Calculations on beryllium zinc oxide (Be3ZnO4) [No. 121] with r2SCAN+D3(BJ)-ATM yield a volume of 7.9 Å³/atom.
With rVV10, we obtain for InGaSeTe [No. 156] (remark: doubtful: it relaxed to a cell whose proportions differ from the given one's by over 8%) a volume of 31.0 Å³/atom.
Calculations on Pt4Mg5Ga [C2/m] with GGA-PBEsol yield a volume of 17.9 Å³/atom.
Calculations on Au3Ag8 [C2/m] with r²SCAN yield a volume of 17.3 Å³/atom.
Calculations on intermetallic TiRh2Al [No. 139] with GGA-PBEsol yield a volume of 13.8 Å³/atom.
With GGA-PBEsol, we obtain for Sc2SbBi [Pbcm] a volume of 25.9 Å³/atom.
Calculations on lithium tungsten oxide (Li2WO4) [No. 148] with r²SCAN yield a volume of 13.5 Å³/atom. Experimentally, it has a volume of 13.61 Å³/atom (diffraction).
Calculations on Cs2LiAgBr3Cl [No. 99] with MACE-MPA-0 (machine-learned potential) yield a volume of 35.7 Å³/atom.
Calculations on CrPS4 [C2/m] with rev-vdW-DF2 yield a volume of 19.9 Å³/atom. As measured, CrPS4 (C2) has a volume of 20.16 Å³/atom (diffraction).
With GGA-PBEsol, we obtain for SnGe3CSi7 [No. 8] a volume of 19.7 Å³/atom.
Calculations on KNaLiRhH6 [No. 216] with HSE yield a volume of 10.7 Å³/atom.
With rVV10, we obtain for Pd5SnSe2 [I4/mmm] a volume of 19.0 Å³/atom.